Simulation summary

## SiSe<sub>2</sub> (space group I-42d)
rev-vdW-DF2 results
a: 5.743 Å
unit-cell parameter c: 9.297 Å
ρ: 4.030 g/cc
mean nearest-neighbour distance: 2.310 Å
min. NN distance for Si: 2.310 Å
expt.: SiSe2 (Ibam): density = 3.65 g/cm³

## Li<sub>2</sub>HgSiSe<sub>4</sub> (space group Fmm2)
HSE results
a: 8.140 Å
unit-cell parameter b: 8.143 Å
unit-cell parameter c: 11.58 Å
ρ: 4.832 g/cc
mean nearest-neighbour distance: 2.393 Å

## BaCaIr<sub>2</sub>O<sub>8</sub> (space group C2)
r²SCAN results
a: 7.277 Å
unit-cell parameter b: 9.126 Å
unit-cell parameter c: 6.197 Å
ρ: 6.144 g/cc
mean nearest-neighbour distance: 1.997 Å
lattice angle β of the conventional cell: 115.0 deg

## Nb<sub>3</sub>TaVN<sub>5</sub> (space group Cm), ε<sub>biax</sub> = -2% in the (001) plane
r²SCAN results
a: 7.441 Å
unit-cell parameter b: 2.862 Å
unit-cell parameter c: 9.974 Å
ρ: 9.501 g/cc
mean nearest-neighbour distance: 2.147 Å
shortest Nb–neighbor distance in the first coordination shell: 2.133 Å

## Al5Sb3Te3 (space group Pmm2), +1.5% biaxial strain in the (001) plane
HSE results
a: 4.355 Å
unit-cell parameter b: 13.07 Å
unit-cell parameter c: 6.082 Å
ρ: 4.236 g/cc
mean nearest-neighbour distance: 2.634 Å
shortest Te–neighbor distance in the first coordination shell: 2.566 Å

## monoclinic NbTe<sub>2</sub> (space group C2/m)
r2SCAN+D3(BJ) results
a: 14.67 Å
unit-cell parameter b: 3.665 Å
unit-cell parameter c: 9.390 Å
ρ: 7.324 g/cc
mean nearest-neighbour distance: 2.741 Å
lattice angle β of the conventional cell: 110.3 deg
expt.: a = 19.436, b = 3.645, c = 9.327 Å (single crystal, 295 K, single-crystal XRD, on the paper's own axes), density = 7.6 g/cm³

## matlockite-type GdOCl, under uniaxial strain of +1.5% in the [001] direction
GGA-PBEsol results
a: 3.887 Å
unit-cell parameter c: 6.742 Å
ρ: 6.806 g/cc
mean nearest-neighbour distance: 2.527 Å
shortest Cl–neighbor distance in the first coordination shell: 3.057 Å
longest Cl bond length in the first coordination shell: 3.887 Å
expt.: unstrained GdOCl (P4/nmm): a = 3.95, c = 6.672 Å (powder X-ray diffraction)

## Ti<sub>2</sub>Ru<sub>7</sub> (space group Fmmm), under uniaxial strain of +1% in the [001] direction
r²SCAN results
a: 4.640 Å
unit-cell parameter b: 8.994 Å
unit-cell parameter c: 12.59 Å
ρ: 10.15 g/cc
mean nearest-neighbour distance: 2.508 Å
shortest Ti–neighbor distance in the first coordination shell: 2.752 Å